Simulation summary

With GW (G₀W₀@PBEsol), we obtain for wurtzite AlN (P63mc) a computed direct gap E$_{g}$,dir of 5.587 eV. Experimentally, AlN (P63mc) has a band gap of 6.2 eV (wurtzite, 298 K). With PET-MAD-S 1.6 (machine-learned potential), we obtain for Sc$_{2}$TiSiO$_{7}$ (Cm) a volume per atom of 12.3 Å^3/atom. Calculations on Ni3TeP3Cl3 (R3) (+0.8% uniaxial strain along [0001]) with DFT (LDA) yield a volume per atom of 19.5 Å^3/atom. Calculations on wurtzite LaN (P63mc) with MACE-MPA-0 (machine-learned potential) (remark: doubtful: it relaxed to a cell whose proportions differ from the given one's by over 8%) yield a B$_{0}$ of 89 GPa. As measured, LaN (rocksalt (B1), Fm-3m) has a bulk modulus of 135 GPa (powder, 300 K, high-pressure XRD).